First-principles data

| Crystal | Space group | System | Method | Remark | Result | measured |
|---|---|---|---|---|---|---|
| HfNbN2 | No. 187 | - | PBEsol | - | average volume per atom 10.9 Å³/atom | - |
| BaSnF6 | R-3 | -0.75% biaxial strain in the (0001) plane | PBE | - | CBM effective mass 0.64 m₀ | - |
| Sc4InAlN6 | C2/m | +1% uniaxial strain along [001] | PBE0 | - | computed VBM–CBM gap 2.72 eV | - |
| Ag5As | No. 155 | +1.6% (0001) biaxial strain | AM05 | doubtful: it includes the strain energy of another functional's geometry | strain-induced change in total energy 3.544 meV per atom | - |
| LiPt2CuO6 | R32 | - | AM05 | - | computed VBM–CBM gap 0.00 eV | - |
| AlNbO4 | P-4m2 | at 4 GPa | optB88-vdW | doubtful | CBM effective mass 0.74 m₀ | - |
| Ca6Sb3Br2Cl | No. 157 | same cell size and shape as Ca6As3Br2Cl | PBE0@PBE | - | computed VBM–CBM gap 2.35 eV | - |
| GdRu2Ge2 | I4/mmm | -0.5% biaxial strain in the (001) plane | PBEsol | - | relative change in the (001) interplanar spacing 0.544 % | - |
| CdSnSeTe | No. 160 | - | PET-OMat-S (machine-learned potential) | - | elastic stiffness constant C11 55.02 GPa; elastic stiffness constant C12 30.04 GPa; elastic stiffness constant C13 17.69 GPa; elastic stiffness constant C33 38.34 GPa; elastic stiffness constant C44 2.62 GPa | - |
| copper (Cu) | No. 225 | - | CHGNet 0.3.0 (machine-learned potential) | - | vL (polycrystal) 4.881 km s⁻¹; speed of sound (shear waves, polycrystal) 1.868 km s⁻¹; ΘD (elastic) 276.8 K | longitudinal speed of sound 5 km/s (298 K), transverse speed of sound 2.33 km/s (polycrystal), Debye temperature 345 K (0 K, from elastic constants) |
| ordered Cd0.2Zn0.8Se | No. 119 | uniaxial strain ∥ [110]: -0.8% | PBE+D3 | - | computed VBM–CBM gap 0.92 eV | Cd0.2Zn0.8Se (alloy, zincblende, F-43m): band gap 2.37 eV (film, 300 K, spectroscopic ellipsometry) |
| delafossite PdCoO2 | R-3m | - | LDA | doubtful | DOS near EF (about ±0.2 eV) 0.177 states/eV per atom; mean Fermi speed 4.734 10⁵ m/s | - |